- Ca3SnO4 (space group P21/m): r²SCAN mean atomic volume 16.2 Å³/atom
- MgPdInSb3 (space group R3m): r²SCAN+rVV10 mean atomic volume 26.6 Å³/atom
- FeTiAsSe2 (space group P21/m, No. 11): r²SCAN+rVV10 mean atomic volume 19.0 Å³/atom
- YMgFeCoGe2 (space group P-4m2, No. 115): r²SCAN mean atomic volume 17.6 Å³/atom
- TiW2O6 (space group Pnnm, No. 58): r²SCAN+U mean atomic volume 11.2 Å³/atom
- Mg2GaPN4 (space group Pmn21): r²SCAN+rVV10 mean atomic volume 10.9 Å³/atom
- Be3N2 (space group Ia-3): r²SCAN mean atomic volume 6.7 Å³/atom [experiment: volume = 6.75 Å³/atom (diffraction)]
- Ba2PtO2 (space group I4/mmm): r²SCAN mean atomic volume 20.3 Å³/atom
- zincblende aluminium antimonide: r²SCAN mean atomic volume 29.5 Å³/atom [experiment: volume = 28.86 Å³/atom (diffraction)]
- GdBiO3 (space group P31m, No. 157): r²SCAN mean atomic volume 15.2 Å³/atom
- Zn2Fe3In6VO18 (space group P-62m, No. 189): r²SCAN+U mean atomic volume 11.8 Å³/atom
- In2RuMoSe6 (space group P-1, No. 2), without spin polarization: r²SCAN+rVV10 mean atomic volume 24.4 Å³/atom
- NaTaWN4 (space group Pm, No. 6): r²SCAN mean atomic volume 13.3 Å³/atom
- YPSe3 (space group P21, No. 4): r²SCAN+rVV10 mean atomic volume 25.4 Å³/atom
- Ni3Sn-type Ni3In: GGA-PBEsol mean atomic volume 12.5 Å³/atom
- CsFeO2 (space group P213): HSE mean atomic volume 18.9 Å³/atom
- Pd5Ag2Si3 (space group Pmc21, No. 26): r²SCAN mean atomic volume 14.9 Å³/atom
- CoIr2S5 (space group I-4, No. 82): r²SCAN+rVV10 mean atomic volume 17.8 Å³/atom
- YOsO4 (space group P21): HSE mean atomic volume 12.1 Å³/atom
- Mn2SnSiO6 (space group Pm): r²SCAN+U+rVV10 mean atomic volume 11.8 Å³/atom
- TiTaBi2 (space group C2/m, No. 12): r²SCAN+rVV10 mean atomic volume 22.5 Å³/atom
- Sr2LaCoO5 (space group Pna21): HSE mean atomic volume 15.1 Å³/atom
- ZnTi2GeS6 (space group Cm, No. 8): r²SCAN+rVV10 mean atomic volume 19.7 Å³/atom
- SrBi2NiSe5 (space group C2/m, No. 12): r²SCAN mean atomic volume 27.2 Å³/atom
- copper(II) orthophosphate (space group P21/c, No. 14): r²SCAN mean atomic volume 11.1 Å³/atom [experiment: Cu3(PO4)2 (P-1): volume = 10.82 Å³/atom (diffraction)]
- MgNb3O6 (space group P6322, No. 182): r²SCAN mean atomic volume 11.9 Å³/atom
- Mn2FeWO6 (space group P1, No. 1): r²SCAN+U mean atomic volume 11.4 Å³/atom
- FeCoCu2Be3 (space group Cmcm, No. 63): r²SCAN mean atomic volume 9.5 Å³/atom
- OsSbTe (space group P21/c, No. 14): r²SCAN+rVV10 mean atomic volume 22.4 Å³/atom
- YSn2TaN4 (space group P1): r²SCAN+rVV10 mean atomic volume 17.4 Å³/atom
- Mn2AlO2F3 (space group Cm, No. 8): r²SCAN+U mean atomic volume 11.7 Å³/atom
- Ba4Ti3Si(BO3)8 (space group R-3c, No. 167): r²SCAN+rVV10 mean atomic volume 11.6 Å³/atom